Calculated properties

compound, space group, system, functional, remark, result, experiment
Ni, -, "(001) face, 3.5 Å slab", GGA-PBEsol, -, net magnetization 0.68 Bohr magnetons per atom, -
PtPdNi2, Pmmm, "neutral Pd-on-Pt antisite, 32-atom cell", GGA-PBE, -, mean radial displacement of the defect's first coordination shell (positive outward) 0.004 Å; max. displacement of host atoms 0.018 Å, -
KNbS2, P63/mmc, "(11-20) surface, 6.8 Å film", HSE06@PBE, "doubtful: the step to a band edge, which was taken from another method's bands, may not hold here", theoretical energy gap 0.40 eV, -
monoclinic ordered Ge0.5Si0.5O2, P21/c, -, HSE06@PBE, -, theoretical energy gap 4.57 eV, -
Ga2S4Zn, -, "slab model of the (101) surface, thickness: approx. 9 Å, indexing: ordered cell, substitution: Te for outermost S", HSE06@PBE, -, VBM depth below vacuum 5.98 eV, -
MoSe2, -, "two-dimensional crystal, at an in-plane biaxial strain of -1%", vdW-DF2, -, VBM depth below vacuum 5.62 eV, -
M'-O4TaY, P2/c, "(010) face, 5.4 Å slab", GGA-PBEsol, -, mean nearest-neighbour distance 1.941 Å; separation of the film's two opposite outermost atomic planes 4.515 Å; closest atom–atom distance 1.837 Å, -
1T-CrTe2, -, -, rev-vdW-DF2, -, lattice parameter a 3.796 Å; c-axis lattice parameter 6.058 Å; crystal density 6.748 g cm⁻³; mean nearest-neighbour distance 2.683 Å; average interlayer distance d 6.059 Å, "a = 3.796, c = 6.026 Å (1.6 K, neutron powder diffraction)"
O1-CoO2, -, "two-dimensional crystal, 4-layer slab", r2SCAN+D3(BJ), -, mean nearest-neighbour distance 1.857 Å; thickness between the outermost atoms 14.80 Å; average interlayer distance d 4.311 Å, -
Al2Rh, P4/mmm, -, GGA-PBEsol, -, DOS within ~0.4 eV of E_F 0.382 states/eV per atom, -
trigonal AlCN2Ti4, P3m1, "manganese-for-titanium substitution (site 6 of 8), 4.17% Mn-doped", AM05, doubtful, DOS within ~0.4 eV of E_F 0.406 states/eV per atom, -
monoclinic Ni3PdSi4, Pm, "neutral silicon-on-nickel antisite (site 3 of 3), supercell of 32 atoms", LDA, -, DOS within ~0.4 eV of E_F 0.326 states/eV per atom, -
VGe2As, R3m, -, rev-vdW-DF2, -, lattice parameter a 3.583 Å; c-axis lattice parameter 20.21 Å; crystal density 6.011 g cm⁻³; mean nearest-neighbour distance 2.512 Å; average interlayer distance d 6.736 Å, -
orthorhombic ordered Cd0.25Hg0.75Se0.25Te0.75, Pmm2, -, GGA-PBEsol, -, lattice parameter a 4.544 Å; lattice parameter b 4.547 Å; c-axis lattice parameter 12.76 Å, -
rhombohedral FeV3Zr2, R-3m, "titanium-for-zirconium substitution, 1 out of 8", GGA-PBEsol, -, substitutional energy 0.01 eV, -
tetragonal CrN2Ti, P4/mmm, "(110) face, 8.4 Å slab", GGA-PBE, -, mean nearest-neighbour distance 2.041 Å; separation of the film's two opposite outermost atomic planes 6.377 Å; closest atom–atom distance 1.956 Å, -